Calculated properties

At the HSE06@PBE level, rhombohedral MgSiN2 (R-3m) shows a calculated band gap of 5.78 eV. Experiment gives MgSiN2 (Pna21) a band gap of 5.6 eV (X-ray emission and absorption).
At the HSE06@PBE level, wurtzite BAs shows a calculated band gap of 1.76 eV. When BAs (cubic (zinc blende), F-43m) is measured, the band gap is 1.82 eV (single crystal, 300 K, UV-visible absorption).